crystal; space group; method; result; experimental value
InKO6Te2; Pnma, #62; HSE06+D3; "cell parameter a 13.105 Å; length of lattice vector b 5.830 Å; cell parameter along the c axis 8.069 Å"; a = 13.304, b = 5.834, c = 8.251 Å (298 K, diffraction, on the paper's own axes)
rhombohedral CsGeI3; -; revPBE+D3; "cell parameter a 8.363 Å; cell parameter along the c axis 10.484 Å"; a = 8.358, c = 10.61 Å (293 K, diffraction)